{"formula": "Sr2Hg2Te3F2", "sg": "I-4m2", "xc": "r2SCAN", "average volume per atom [Å³/atom]": 27.7}
{"formula": "C4CuK3", "sg": "P42/mcm", "xc": "r2SCAN", "average volume per atom [Å³/atom]": 25.0}
{"formula": "Pd3Rb2S4", "sg": "Fmmm", "xc": "PBE", "average volume per atom [Å³/atom]": 26.1}
{"formula": "Ca2O4Ti", "sg": "P21/c", "xc": "r2SCANh", "average volume per atom [Å³/atom]": 13.4}
{"formula": "Cd3Mn2O5", "sg": "C2/m", "xc": "r2SCAN+U", "average volume per atom [Å³/atom]": 12.2}
{"formula": "ZrGeTe", "sg": "P4/nmm", "xc": "PBEsol", "average volume per atom [Å³/atom]": 21.1, "measured": "volume 21.42 Å³/atom (diffraction)"}
{"formula": "LaP3O9·3H2O", "sg": "P-6", "xc": "r2SCAN+rVV10", "average volume per atom [Å³/atom]": 10.6, "measured": "volume 10.91 Å³/atom (298 K, diffraction)"}
{"formula": "PPtS", "sg": "C2/c", "xc": "r2SCAN+rVV10", "average volume per atom [Å³/atom]": 18.4}
{"formula": "Mn3RhRu2Si3", "sg": "Amm2", "xc": "r2SCAN", "average volume per atom [Å³/atom]": 13.6}
{"formula": "antimony(III) oxyfluoride (SbOF)", "sg": "Aem2", "xc": "PBE", "average volume per atom [Å³/atom]": 19.4, "measured": "SbOF (Pnma): volume 16.62 Å³/atom (diffraction)"}
{"formula": "As3Cr3K", "sg": "P21/m", "xc": "r2SCAN", "average volume per atom [Å³/atom]": 23.2}
{"formula": "B2BeRe6", "sg": "P6222", "xc": "r2SCAN", "average volume per atom [Å³/atom]": 11.7}
{"formula": "Hf2Ta2TeSe", "sg": "Pmma", "xc": "PBE", "average volume per atom [Å³/atom]": 23.8}
{"formula": "BaZnBr4", "sg": "I41/amd", "xc": "r2SCAN+rVV10", "average volume per atom [Å³/atom]": 36.5}
{"formula": "ScNi4B", "sg": "P6/mmm", "xc": "r2SCAN", "average volume per atom [Å³/atom]": 11.4}
{"formula": "AuCs2O4Rh", "sg": "Amm2", "xc": "r2SCAN", "average volume per atom [Å³/atom]": 24.6}
{"formula": "Li4Ni3F12", "sg": "R-3", "xc": "r2SCAN+U", "average volume per atom [Å³/atom]": 9.9}
{"formula": "tetragonal potassium manganese fluoride", "sg": "I4/mcm", "xc": "r2SCAN+rVV10", "average volume per atom [Å³/atom]": 14.3, "measured": "KMnF3 (Pm-3m): volume 14.68 Å³/atom (240 K, diffraction)"}
{"formula": "MnSe2Ti", "sg": "P-3m1", "xc": "r2SCAN", "average volume per atom [Å³/atom]": 19.4}
{"formula": "Be5ZnZr3", "sg": "Cm", "xc": "r2SCAN", "average volume per atom [Å³/atom]": 14.2}
{"formula": "YUO4", "sg": "I41/amd", "xc": "r2SCAN", "average volume per atom [Å³/atom]": 12.6}
{"formula": "O5Ta4Ti", "sg": "C2/m", "xc": "PBE", "average volume per atom [Å³/atom]": 11.8}
{"formula": "Co2FeLiS4", "sg": "C2", "xc": "r2SCAN", "average volume per atom [Å³/atom]": 18.7}
{"formula": "In3Zr", "sg": "I4/mmm", "xc": "r2SCAN", "average volume per atom [Å³/atom]": 22.4}
{"formula": "FeNi2Ta6", "sg": "I4/mcm", "xc": "r2SCAN", "average volume per atom [Å³/atom]": 15.4}
{"formula": "wurtzite-stannite Cu2MnS4Si", "xc": "PBE", "average volume per atom [Å³/atom]": 18.7}
{"formula": "Fe(OH)Cl2·H2O", "sg": "P21", "xc": "r2SCAN+rVV10", "average volume per atom [Å³/atom]": 13.3}
{"formula": "BiNa3O4", "sg": "C2/m", "xc": "r2SCAN", "average volume per atom [Å³/atom]": 12.8, "measured": "BiNa3O4 (P2/c): volume 13.08 Å³/atom (diffraction)"}
{"formula": "EuLiSb", "sg": "Pnma", "xc": "PBE", "average volume per atom [Å³/atom]": 25.9}
{"formula": "Lu2Tl", "sg": "P63/mmc", "xc": "r2SCAN", "average volume per atom [Å³/atom]": 26.0}
{"formula": "YMnPd", "sg": "C2/m", "xc": "r2SCAN", "average volume per atom [Å³/atom]": 20.7}
{"formula": "AlBiO3", "sg": "R3m", "xc": "r2SCAN", "average volume per atom [Å³/atom]": 11.2}